Simulation summary

formula & space group & system & theory & volume [Å³ per atom] & lab value \\
\hline
V$_{6}$FeAu & #200 & - & DFT-PBEsol & 13.0 & - \\
Ba$_{3}$P & #193 & under 2 GPa & r2SCAN+SOC & 48.1 & - \\
rocksalt germanium selenide & - & - & vdW-DF2 & 26.5 & GeSe (Pnma): volume 22.57 Å³/atom (diffraction) \\
Y2Mn2O7 & Fd-3m & - & PET-OMat-S+D3(BJ) (machine-learned potential) & 11.3 & volume 11.03 Å³/atom (diffraction) \\
Mg$_{2}$ZnO$_{3}$ & #187 & - & rigid-ion Morse (force field) & 11.1 & - \\
Sr$_{2}$Ti$_{2}$O$_{3}$Se$_{3}$ & #65 & under 4.5 GPa & PET-MAD-S 1.6 (machine-learned potential) & 17.6 & - \\
Co$_{2}$NiCu$_{2}$ & #44 & -0.5% (010) biaxial strain & DFT-PBEsol & 10.7 & - \\
orthorhombic tridymite (silica) & #20 & - & DFT-PBEsol & 15.4 & volume 15.08 Å³/atom (diffraction) \\
KLaTi$_{2}$O$_{6}$ & #38 & uniaxial strain ∥ [100]: +1% & DFT-PBEsol & 11.8 & - \\
MgSn$_{5}$O$_{6}$ & #99 & +2.4% (001) biaxial strain & PBE+D3(BJ) & 17.7 & - \\
Sc$_{4}$ZnPb & #187 & - & DFT-PBEsol & 21.5 & - \\
Nb$_{4}$C$_{3}$Hf & #194 & - & DFT-PBEsol & 13.4 & - \\
Ni4GeSi3 & R3 & -0.75% biaxial strain in the (10-10) plane & PET-OMat-S (machine-learned potential) & 11.8 & - \\
Hg$_{8}$S$_{3}$Se$_{3}$Te$_{2}$ & #156 & - & PET-OMat-S (machine-learned potential) & 30.9 & - \\
GdCo$_{3}$B$_{2}$ & #191 & - & DFT-PBEsol & 10.6 & volume 11.15 Å³/atom (diffraction) \\
ScNbO4 & P-4m2 & - & DFT-PBEsol & 10.4 & - \\